We ran GGA-PBEsol on neutral Hᵢ in BeH₂ [I4̄2d] (periodic cell with 48 atoms) and found that its calculated widest band gap in the vicinity of the Fermi level is 1.774 eV and its calculated energy separation between the highest filled and lowest empty states is 0.000 eV.

We ran HSE06 hybrid DFT on ordered Sn₀.₃₇₅Ge₀.₆₂₅Se₀.₆₂₅Te₀.₃₇₅ [Pm] and found that its calculated widest band gap in the vicinity of the Fermi level is 0.985 eV and its calculated energy separation between the highest filled and lowest empty states is 0.985 eV.

When P substituting for Te in CuAlSeTe [Cc] (1 in 10) is calculated with rVV10, the calculated widest band gap in the vicinity of the Fermi level is 1.009 eV and the calculated energy separation between the highest filled and lowest empty states is 0.000 eV.

When La₂MoO₆ [P2₁/c] is calculated with r2SCAN-L, the calculated widest band gap in the vicinity of the Fermi level is 2.470 eV and the calculated energy separation between the highest filled and lowest empty states is 2.470 eV. In experiments on La2MoO6 (I-42m), the band gap is 3.65 eV (powder, absorption edge from reflection spectrum).

We ran GGA-PBEsol on I(Te) in KBiSTe [R3m] (substitution level 1/7) and found that its calculated widest band gap in the vicinity of the Fermi level is 1.348 eV and its calculated energy separation between the highest filled and lowest empty states is 0.000 eV.

When Ga(Mn) in MnCrF₅ [C2/c] (substitution level 1/4) is calculated with HSE06 hybrid DFT (remark: doubtful), the calculated widest band gap in the vicinity of the Fermi level is 1.570 eV.

When Se substituting for S (4-fold site) in MgS2O7 [P-1] (1 in 8) is calculated with evGW0@PBEsol, the calculated widest band gap in the vicinity of the Fermi level is 9.025 eV and the calculated energy separation between the highest filled and lowest empty states is 9.025 eV.

We ran PBEsol+D3(BJ) on GaAlAs2 [P3m1] and found that its calculated widest band gap in the vicinity of the Fermi level is 0.812 eV and its calculated energy separation between the highest filled and lowest empty states is 0.812 eV.

We ran r2SCAN+rVV10 on AgH₄WNS₄ [I4̄] and found that its calculated widest band gap in the vicinity of the Fermi level is 1.832 eV and its calculated energy separation between the highest filled and lowest empty states is 1.832 eV.

When ordered ZnS₀.₅Se₀.₅ [Cm] is calculated with vdW-DF2, the calculated widest band gap in the vicinity of the Fermi level is 1.307 eV and the calculated energy separation between the highest filled and lowest empty states is 1.307 eV.

We ran HSE06 hybrid DFT on K₃NbSeTe₃ [R3m] and found that its calculated widest band gap in the vicinity of the Fermi level is 1.755 eV and its calculated energy separation between the highest filled and lowest empty states is 1.755 eV.

When Ba₃HfSn₂O₉ [P3̄m1] is calculated with WC, the calculated widest band gap in the vicinity of the Fermi level is 2.534 eV and the calculated energy separation between the highest filled and lowest empty states is 2.534 eV.

When F(N) in pyrite-type SiN₂ (substitution level 1/16) is calculated with HSE06 hybrid DFT, the calculated widest band gap in the vicinity of the Fermi level is 5.768 eV and the calculated energy separation between the highest filled and lowest empty states is 5.768 eV.

We ran BEEF-vdW on Cl(F) (next to 6 F and 3 La) in trigonal LaF₃ (substitution level 1/54) and found that its calculated widest band gap in the vicinity of the Fermi level is 5.100 eV and its calculated energy separation between the highest filled and lowest empty states is 5.100 eV. Experiment gives undoped LaF3 (P-3c1) an optical gap of 10.1 eV (295 K, synchrotron VUV absorption edge).

We ran HSE06 hybrid DFT on neutral V(Cl) in CsClF₂ [C2/m] (periodic cell with 32 atoms) and found that its calculated widest band gap in the vicinity of the Fermi level is 5.360 eV, its calculated energy separation between the highest filled and lowest empty states is 0.105 eV, its total magnetic moment per cell is 1 Bohr magnetons and its largest atomic spin magnetic moment is 0.440 Bohr magnetons.

We ran GW (G₀W₀@r2SCAN) on Sc₂MnTeO₈ [Cmmm] and found that its calculated widest band gap in the vicinity of the Fermi level is 2.484 eV and its calculated energy separation between the highest filled and lowest empty states is 2.484 eV.

We ran HISS on Mn(Cu) in BeCu₂SiTe₄ [I4̄2m] (substitution level 1/8) (remark: doubtful: the moment doesn't fit the electron count, so bands are partly filled on this k-mesh) and found that its calculated widest band gap in the vicinity of the Fermi level is 0.928 eV, its calculated energy separation between the highest filled and lowest empty states is 0.000 eV, its total magnetic moment per cell is 4.5 Bohr magnetons and its largest atomic spin magnetic moment is 4.600 Bohr magnetons.

We ran HSE06 hybrid DFT on Ga(Cd) (site 1 of 2) in ordered Mg₀.₂₅Cd₀.₇₅Te [I4̄2m] (substitution level 1/12) (remark: doubtful) and found that its calculated widest band gap in the vicinity of the Fermi level is 1.058 eV and its total magnetic moment per cell is 1 Bohr magnetons.

When ordered Sn₀.₂Ge₀.₈S₀.₄Te₀.₆ [Cm] is calculated with HSE06 hybrid DFT, the calculated widest band gap in the vicinity of the Fermi level is 0.510 eV and the calculated energy separation between the highest filled and lowest empty states is 0.510 eV.

When Rb(Ba) (4-fold site) in LiBa₂ReN₄ [P2₁/m] (substitution level 1/8) is calculated with GGA-PBEsol, the calculated widest band gap in the vicinity of the Fermi level is 1.800 eV and the calculated energy separation between the highest filled and lowest empty states is 0.000 eV.

When zinc-blende CdTe [F-43m] is calculated with HSE06 hybrid DFT, the calculated widest band gap in the vicinity of the Fermi level is 1.561 eV and the calculated energy separation between the highest filled and lowest empty states is 1.561 eV. In the lab, it shows a band gap of 1.44 eV.

We ran r2SCAN+SOC on neutral Sᵢ in SrLaAgS₂Te [Cmcm] (periodic cell with 36 atoms) and found that its calculated widest band gap in the vicinity of the Fermi level is 1.486 eV and its calculated energy separation between the highest filled and lowest empty states is 1.486 eV.

When neutral Hf(Ti) in ordered Hf₀.₅Ti₀.₅O₂ [Pnc2] (periodic cell with 24 atoms) is calculated with RS-DDH, the calculated widest band gap in the vicinity of the Fermi level is 5.380 eV and the calculated energy separation between the highest filled and lowest empty states is 5.380 eV. As measured, Hf0.5Ti0.5O2 (orthorhombic, Pbcn) has an optical gap of 3.42 eV (nanostructure, nanocrystalline sputtered film, allowed indirect transition, optical transmission).

When SrAl₂P₂ [P6₃/mmc] is calculated with HSE06 hybrid DFT, the calculated widest band gap in the vicinity of the Fermi level is 0.682 eV and the calculated energy separation between the highest filled and lowest empty states is 0.682 eV.